DFT results

With rSCAN, we obtain for Al6GaNAs6 (Cm) a calculated band gap of 1.05 eV.
Calculations on Ni2Fe3 (P4/mmm) with PBE yield a magnetic moment of 1.80 μB/atom. When Fe0.6Ni0.4 (alloy, Fm-3m) is measured, the saturation moment per atom is 1.82 μB.
With r2SCAN, we obtain for a 2D slab of ZrHf3Se8 (+2.25% in-plane biaxial strain) a strain energy of 10.79 meV per atom and a mean in-plane 2D stress (positive = tensile) of 1.835 N/m.
With LDA, we obtain for Be2KBO3F2 (R32) (under 20 GPa) a calculated minimum direct band gap of 8.498 eV. In the lab, Be2KBO3F2 (R32) at ambient pressure shows an optical gap of 8.43 eV (UV absorption edge).
With PBEsol, we obtain for K2Mg3Ga3 (R3m) a ΔHf of 0.13 eV/atom.
With PBE0@PBE, we obtain for CsCl-type CsI (under 2 GPa) a calculated band gap of 5.71 eV. In the lab, CsI (Pm-3m) at ambient pressure shows a band gap of 6.1 eV (300 K, Tl-activated scintillator).
With PBE+U, we obtain for CoVBiO6 (P42nm) a ΔHf of -1.65 eV/atom.
Calculations on CrMo3N4 (P-3m1) (P3m1 ordering, 12% unlike pairs) with r2SCAN yield a calculated band gap of 0.00 eV.
Calculations on AlGa3Sb4 (P3m1) (+1.5% shear, axes [1-100] and [11-20]) with r2SCAN yield a calculated band gap of 0.37 eV.
Calculations on GeTiO4 (Cmmm) with LDA+U (remark: without LO-TO splitting) yield a highest-frequency Γ mode without LO–TO splitting of 815 cm⁻¹.
Calculations on Cu6SeS5 (Cm) with PET-OMat-S (machine-learned potential) yield a Hill-averaged shear modulus GH of 22.48 GPa, a VRH-averaged elastic modulus E of 61.54 GPa, a Voigt-Reuss-Hill Poisson ratio ν_VRH of 0.369, a vL (polycrystal) of 4.685 km/s, a speed of sound (shear waves, polycrystal) of 2.136 km/s and a θD from elastic constants of 276.5 K.
With r2SCAN, we obtain for CrGa2O5 (Cmcm) a maximum spin magnetic moment on a single atom of 2.060 Bohr magnetons.
Calculations on Ge6SeTe5 (Cm) (+2% equibiaxial strain in (001)) with LDA yield a strain energy of 4.551 meV per atom and a mean in-plane stress σ∥ (positive = tensile) of 1.377 GPa.
Calculations on In3Sc2YN6 (P4mm) (P4mm ordering, 0% unlike pairs) with PET-OMAD-S (machine-learned potential) yield a cell volume per atom of 12.4 A^3/atom.
Calculations on SbGaSeTe2 (R3m) with LDA yield a cell volume per atom of 26.8 A^3/atom.
Calculations on a 2D slab of MoSSe (uniaxial strain of -0.75% in the sheet plane, transverse to the shortest primitive vector) with PBEsol (remark: doubtful) yield an electron effective mass of 0.70 m₀.
Calculations on Sc3InAl2N6 (Cm) (+0.75% biaxial strain in the (001) plane) with LDA yield an electron effective mass of 0.48 m₀.
With PBEsol, we obtain for Ga3AsBi2 (P3m1) a N(E) within ~0.2 eV of EF of 0.116 states/eV per atom.
With PBEsol, we obtain for CdHgZnTe3 (P3m1) a second-order elastic constant C44 of 13.63 GPa, a Voigt-Reuss-Hill Poisson ratio ν_VRH of 0.341, a vL (polycrystal) of 3.124 km/s, a speed of sound (shear waves, polycrystal) of 1.536 km/s and a θD from elastic constants of 161.3 K.
With r2SCAN, we obtain for CoIrSi4 (R-3m) (under 1.5 GPa) a calculated band gap of 0.00 eV.
With PBEsol, we obtain for rock-salt CdTe (Fm-3m) a N(E) within ~0.2 eV of EF of 0.434 states/eV per atom and a Fermi-surface average of vF of 5.923 10⁵ m/s.
Calculations on WNbTiN3 (Imm2) with PET-OMat-S (machine-learned potential) yield a lowest zone-center optical phonon frequency (negative if imaginary) of -136.4 cm⁻¹.
With non-SCC DFTB (tight binding), we obtain for alpha-cristobalite SiO2 (P41212) (-1% [001] uniaxial strain) a cell volume per atom of 13.4 A^3/atom. When unstrained SiO2 (P41212) is measured, the volume is 14.40 Å³/atom (338 K, diffraction).
Calculations on ZrHfSi2O8 (I-4m2) (-1% equibiaxial strain in (110)) with PET-OMat-S (machine-learned potential) yield a cell volume per atom of 11.0 A^3/atom.
With revPBE, we obtain for HfSnGe4Si2O16 (Cm) (-3% biaxial strain in the (100) plane) a calculated band gap of 2.67 eV.
Calculations on cubic ZrBaO3 ([110] axis strained by -2.4%, remaining dimensions unchanged) with PBE (remark: doubtful) yield a reciprocal of the direction-averaged inverse hole effective mass of 1.237 m₀.
Calculations on TlCsCl3 (Fm-3m) with LDA (remark: doubtful: the gap is so narrow that the bands may be inverted) yield a reciprocal of the direction-averaged inverse hole effective mass of 0.469 m₀.
With MACE-MPA-0 (machine-learned potential), we obtain for Ruddlesden-Popper Sr2HfO4 (I4/mmm) (-0.8% biaxial strain in the (100) plane) a cell volume per atom of 15.3 A^3/atom.
With LDA, we obtain for Mo3Ti3C5 (Cm) a ΔHf of -0.62 eV/atom.
With r2SCAN, we obtain for YSc2N3 (I4/mmm) (+1.6% biaxial strain in the (001) plane) a cell volume per atom of 12.9 A^3/atom.
Calculations on rock-salt MgSe with r2SCAN yield a Voigt-Reuss-Hill Poisson ratio ν_VRH of 0.226, a vL (polycrystal) of 5.501 km/s, a speed of sound (shear waves, polycrystal) of 3.274 km/s and a θD from elastic constants of 395.0 K.
Calculations on MoWTe4 (P-6m2) (under 1.5 GPa) with LDA yield a calculated minimum direct band gap of 0.953 eV.